Computed values

In experiments on Au3 Ho1 (Pmmn), a = 4.966, b = 6.06, c = 5.086 Å (diffraction, on the paper's own axes). revPBE predicts that Au3 Ho1 [No. 59] has a cell length a of 5.070 Å, a lattice parameter b of 6.242 Å and a c-axis lattice parameter of 5.171 Å. Experiment gives Ni3 O6 Te1 (R3) a = 5.106, c = 13.762 Å (295 K, X-ray powder diffraction). PBE+U predicts that Ni3 O6 Te1 [No. 146] has a cell length a of 5.198 Å and a c-axis lattice parameter of 14.036 Å.